8H-SiC in P6₃mc, uniaxial strain ∥ [11-20]: +1.5%, transverse dimensions constant by GFN1-xTB (tight binding) → calculated lowest direct bandgap 2.829 eV [lab value: unstrained SiC (3C, F-43m): smallest direct gap 5.8 eV (X5v-X1c critical point transition, assigned with band calculation, reflectivity)]
SnGeSi₄ in P3m1, [1-100] axis strained uniaxially by +0.75% by LDA → cell volume per atom 22.0 Å3/atom
HfMoN₂ in P-3m1, (0001) in-plane biaxial strain of +1% by PBEsol (remark: doubtful) → DOS near E_F (about ±0.2 eV) 0.279 states/eV per atom
NaAg₃Li₄S₄ in P-43m by LDA → calculated bandgap 1.12 eV
Cs₂TlBiBr₆ in P4/mmm, ordered, space group P4/mmm, 33% unlike pairs by PBE+D3(BJ) (remark: doubtful) → DOS near E_F (about ±0.4 eV) 0.172 states/eV per atom
MgLaCrO₄ in P4/nmm by PBE+U → E_form -3.12 eV atom⁻¹
tetragonal WSi₂ in I4/mmm by PBEsol (remark: without LO-TO splitting) → highest-frequency Γ mode without LO–TO splitting 451 cm^-1 [lab value: WSi2 (I4/mmm): highest zone-centre phonon 450 cm⁻¹ (film, Raman scattering)]
Ti3W2Al11 in P4mm by EAM (force field) → cell volume per atom 16.9 Å3/atom